Simulation summary

Crystal  Space group  Case  Functional  Remark  Result  measured
KFeSn₃O₈  Cm, monoclinic  -  r²SCAN  -  net magnetic moment μ 0.00 μB/atom  -
ordered In₀.₅Ga₀.₂₅Al₀.₂₅N  Cm, monoclinic  under uniaxial strain of +0.75% in the [100] direction  PBE  -  distance from N to its farthest first-shell neighbor 2.199 Å; mean transverse normal strain -0.200 %  -
Ba2NdSbO6  R-3  -1.2% uniaxial strain along [0001]  PBEsol  -  unit-cell parameter a 6.076 Å; unit-cell edge length c 14.51 Å; mass density 6.836 g/cm3; mean nearest-neighbour distance 2.189 Å; minimum first-shell distance around Ba 2.785 Å; distance from Ba to its farthest first-shell neighbor 3.299 Å  -
CSiO4  C2221  -  PBE  -  average volume per atom 10.6 Å³/atom  -
SrSeS  Cc, monoclinic  -  PBE+D3(BJ)  without LO-TO splitting  top zone-centre optical mode 318 cm⁻¹  -
ordered BaZr₀.₅Ti₀.₅O₃  P4/mmm, tetragonal  under biaxial strain of +1.5% in the (001) plane  PBE  -  average volume per atom 14.3 Å³/atom  -
Ga₆NP₅  C222, orthorhombic  -  GFN1-xTB (tight binding)  -  average volume per atom 20.8 Å³/atom  -
cubic PbZrO3  Pm-3m  -  HSE06  -  calculated bandgap energy 3.49 eV  -
NiAs-type PtBi  P63/mmc  -  RPBE  -  average volume per atom 24.1 Å³/atom  volume = 22.13 Å³/atom (diffraction)
cubic perovskite BaPaO₃  -  -  MACE-MPA-0 (machine-learned potential)  -  bulk elastic modulus 104 GPa  -
GeBiSbSe₄  I4̄m2, tetragonal  -  PBE  -  average volume per atom 27.4 Å³/atom  -
MoSnO4  Cmmm  +3.6% shear strain between [010] and [100]  PBEsol  -  net magnetic moment μ 0.00 μB/atom  -
ordered Ta₀.₄Nb₀.₆N  P6̄m2, hexagonal  under biaxial strain of -1.2% in the (0001) plane  PBEsol  -  average volume per atom 10.4 Å³/atom  -
Li₁₆Nb₂N₈O  R3̄, rhombohedral  under biaxial strain of +1.6% in the (0001) plane  HSE06@PBE  -  calculated bandgap energy 4.49 eV  -
delafossite AgCoO₂  R3̄m, rhombohedral  -  SevenNet-0 (machine-learned potential)  -  average volume per atom 10.9 Å³/atom  -
AgCu  P4/mmm  -  LDA  -  calculated bandgap energy 0.00 eV  -
CdPbS₂  P4̄m2, tetragonal  -  BLYP  -  enthalpy of formation -0.62 eV/atom  -
normal spinel Fe₂TiO₄  -  -  LDA  -  largest atomic spin magnetic moment 3.511 μB  Fe2TiO4 (phase not stated): ordered moment = 4.2 μB (for Fe, 4.2 K)
Ge  -  -  GFN1-xTB (tight binding)  -  average volume per atom 24.4 Å³/atom  volume = 22.64 Å³/atom (298 K, diffraction)
KTiOTe  Pmm2  +2% biaxial strain in the (010) plane, other dimensions held  PBE  -  mean nearest-neighbour distance 2.371 Å; minimum first-shell distance around Ti 1.955 Å; distance from Ti to its farthest first-shell neighbor 1.955 Å  -
SnSi₆C₇  R3m, rhombohedral  under biaxial strain of +3% in the (0001) plane  r²SCAN  -  average volume per atom 11.7 Å³/atom  -
SrBiCuO3  Cmcm  -  mBJ  doubtful  electron effective mass 1.29 m_e  -
MgY₂GeS₆  P6̄m2, hexagonal  -  PBE  -  unit-cell parameter a 4.233 Å; unit-cell edge length c 15.28 Å; mass density 3.271 g/cm3; mean nearest-neighbour distance 2.526 Å; minimum first-shell distance around Ge 2.406 Å; distance from Ge to its farthest first-shell neighbor 2.444 Å  -
Cs₄LiAgV₂O₈  Cm, monoclinic  under uniaxial strain of -1.5% in the [100] direction  PBEsol  -  distance from Li to its farthest first-shell neighbor 2.059 Å; mean transverse normal strain 0.503 %  -
ordered GaSb₀.₅As₀.₅  Pmn2₁, orthorhombic  -  PET-OMat-S (machine-learned potential)  -  average volume per atom 26.8 Å³/atom  -
TiV3O8  P2/m  -  revTPSS  -  density of states N(E) averaged over approximately E_F ± 0.4 eV 0.417 states/eV per atom; electron spin polarization in an energy window around E_F 95.09 %; largest atomic spin magnetic moment 1.160 μB  -
Mg3CdO4  Pm-3m  +2% biaxial strain in the (001) plane  PBEsol  -  wavenumber of the lowest-lying optical phonon at the Brillouin zone centre (negative if imaginary) 125.2 cm⁻¹; average ε_∞ 4.009; polarization-averaged long-wavelength refractive index 2.002; birefringence n_∥ − n_⊥ relative to the optic axis -0.016  -
Ba2CdHgSe4  Pmn21  -  MACE-MPA-0 (machine-learned potential)  -  polycrystalline shear modulus in the Voigt-Reuss-Hill approximation 15.06 GPa; aggregate Young's modulus Y (VRH) 39.02 GPa; Hill-averaged Poisson ratio 0.295; longitudinal sound velocity v_l (polycrystalline) 2.964 km/s; v_t (polycrystal) 1.598 km/s; Debye characteristic temperature from elastic data 167.7 K  -
BaSnO₂  P4mm, tetragonal  -  HSE03  -  calculated bandgap energy 1.41 eV  -
wurtzite GaP  P63mc  +1% uniaxial strain along [11-20]  MS2  -  average volume per atom 20.8 Å³/atom  unstrained GaP (F-43m): volume = 20.24 Å³/atom (diffraction)
ThGa₂  I4₁/amd, tetragonal  under biaxial strain of +0.8% in the (001) plane  r²SCAN  -  wavenumber of the lowest-lying optical phonon at the Brillouin zone centre (negative if imaginary) 53.91 cm⁻¹  -
RuCo₂NiSi₈  R3m, rhombohedral  under uniaxial strain of -3% in the [112̄0] direction  PBEsol  -  average volume per atom 13.0 Å³/atom  -